First-principles data

Within GGA-PBE, B2Co3Zr [P6/mmm] (+1% [11-20] uniaxial strain) is found to have a volume per atom of 10.4 Å^3/atom. Experiment gives unstrained B2Co3Zr (P6/mmm) a volume of 10.39 Å³/atom (diffraction).
Within PET-OMAD-S (machine-learned potential), AgAlCaLi [F-43m] is found to have a formation energy of -0.16 eV/atom.
AgLi3 [P63/mmc] was studied in GGA-PBEsol, where its mass per unit volume equals 3.267 g/cm3, its avg. NN distance r_NN equals 2.772 Å, its unit-cell edge length a equals 5.712 Å, its lattice parameter c equals 4.631 Å and its mean distance d_avg of the 12 nearest atoms from the Li site equals 2.855 Å.
alpha-boron [R-3m] (-1.5% [1-100] uniaxial strain) was studied in PBE0@PBE, where its theoretical energy band gap equals 2.44 eV. Experiment gives unstrained B (phase not stated) a band gap of 1.55 eV (298 K).
GaSn [Imm2] (under biaxial strain of +1% in the (001) plane) was studied in SevenNet-l3i5 (machine-learned potential) (remark: doubtful: it relaxed to a cell whose proportions differ from the given one's by over 8%), where its volume per atom equals 24.0 Å^3/atom.
Within rigid-ion Morse (force field), lithium niobate-type magnesium metatitanate is found to have a bulk modulus B of 195 GPa. In experiments on MgTiO3 (R-3), the bulk modulus is 161 GPa (single crystal, high-pressure single-crystal X-ray diffraction).
Mo2N3W [C2/m] was studied in SevenNet-0 (machine-learned potential) (remark: without LO-TO splitting), where its highest-frequency Γ mode without LO–TO splitting equals 705 cm⁻¹.
Within PBE+D3(BJ), Mo4Se5Te3 [Cm] is found to have a formation energy of -0.51 eV/atom.
lithium digermanate [Ccc2] (in the unit cell of Li2Si2O5) was studied in GGA-PBEsol, where its directionally averaged hole effective mass (harmonic mean) equals 2.646 m_0.
antifluorite magnesium germanide (pressure: 1.5 GPa) was studied in PET-MAD-S 1.6 (machine-learned potential), where its volume per atom equals 21.0 Å^3/atom.
Within r2SCAN meta-GGA, CuGeO2 [P4/nmm] (remark: doubtful: it includes the strain energy of another functional's geometry) is found to have a formation energy of -0.73 eV/atom.
ordered KSnAs0.5Sb0.5 [P3m1] (+2% [1-100] uniaxial strain) was studied in GGA-PBE, where its strain-induced change in total energy equals 1.602 meV per atom and its axial stress under uniaxial loading (tensile positive) equals 0.734 GPa.
Within GGA-PBEsol, C4Ta2TiV [Pmmm] is found to have a longest C–X distance (X = first-shell neighbor) of 2.188 Å.
Within GGA-PBEsol, a 2D slab of ordered SnS1.25Se0.75 (remark: doubtful) is found to have a VBM depth below vacuum of 6.11 eV.
Within r2SCAN meta-GGA, Pd3Rb2Se4 [Fddd] (+0.5% [010] uniaxial strain) is found to have a volume per atom of 27.5 Å^3/atom.
Within MACE-MPA-0 (machine-learned potential), ordered Ca0.5Sr0.5SnO3 [P4/mmm] (remark: without LO-TO splitting) is found to have a highest-frequency Γ mode without LO–TO splitting of 773 cm⁻¹.
Within SevenNet-0 (machine-learned potential), O4TiW [Cmmm] (under biaxial strain of -3% in the (100) plane) (remark: doubtful: it relaxed to a cell whose proportions differ from the given one's by over 8%) is found to have a volume per atom of 11.2 Å^3/atom.
AgAu3Pd2 [C2/m] (under biaxial strain of +1% in the (001) plane) was studied in EAM (force field), where its strain-induced change in total energy equals 2.115 meV per atom and its average in-plane stress (tensile positive) equals 2.041 GPa.
ordered Ba0.5Sr0.5HfO3 [P4/mmm] (P4/mmm chemical order, 33% hetero-pairs) was studied in r2SCAN meta-GGA, where its theoretical energy band gap equals 4.15 eV.
O5SnW [Pm] was studied in GGA-PBE, where its shortest O nearest-neighbour distance equals 1.795 Å and its longest O–X distance (X = first-shell neighbor) equals 2.193 Å.
Ba2O6PbTi [Pmm2] (-3.6% strain along [100], no Poisson relaxation) was studied in GGA-PBEsol (remark: doubtful), where its directionally averaged hole effective mass (harmonic mean) equals 2.282 m_0.
Al2Cu [P4/mmm] was studied in GGA-PBEsol, where its formation energy equals -0.03 eV/atom. When Al2Cu (θ, I4/mcm) is measured, the formation enthalpy is -40.2 kJ/mol.
ordered HgS0.25Se0.25Te0.5 [P3m1] was studied in PET-OMAD-S (machine-learned potential), where its VRH shear modulus G equals 11.98 GPa, its polycrystalline Young's modulus (Hill) equals 33.01 GPa, its elastic stiffness c11 equals 60.60 GPa, its elastic stiffness c12 equals 40.09 GPa, its elastic stiffness c13 equals 31.52 GPa and its elastic stiffness c33 equals 78.33 GPa.
Within GGA-PBEsol, Te5Tl2 [I4/m] is found to have a lowest optical-branch frequency at the BZ center (negative for an imaginary mode) of 13.23 cm⁻¹.
Within GGA-PBEsol, beryllium fluoride [P6222] (remark: doubtful: it includes the strain energy of another functional's geometry) is found to have an energy relative to the P3121 phase of 2.74 meV per atom.
AuCoSn8 [C222] was studied in PET-OMat-S (machine-learned potential) (remark: without LO-TO splitting), where its highest-frequency Γ mode without LO–TO splitting equals 183 cm⁻¹.
Within HSE06@PBE, lithium metasilicate [Cmc21] (under biaxial strain of -2.4% in the (100) plane) is found to have a theoretical E_g^dir of 7.902 eV.
Within GGA-PBEsol, Al2CTe [R3m] (-3% [1-100] uniaxial strain) is found to have a strain-induced change in total energy of 7.070 meV per atom and an axial stress under uniaxial loading (tensile positive) of -3.811 GPa.
Hg3STe2 [P3m1] was studied in PET-OMAD-S (machine-learned potential), where its bulk modulus B equals 44 GPa.
BaHfAl4 [F-43m] was studied in GGA-PBEsol, where its mean density of states in a window of roughly ±0.2 eV centred on E_F equals 0.733 states/eV per atom.
ordered W0.5Mo0.5Te2 [Pm] (under biaxial strain of -2% in the (001) plane) was studied in rev-vdW-DF2, where its mean density of states in a window of roughly ±0.4 eV centred on E_F equals 0.290 states/eV per atom.
ordered Sc0.75Al0.25N [C2/m] ([100], [010] shear strain component = +4.5%) was studied in GGA-PBE, where its avg. NN distance r_NN equals 2.129 Å, its shortest Al nearest-neighbour distance equals 2.073 Å and its longest Al–X distance (X = first-shell neighbor) equals 2.203 Å.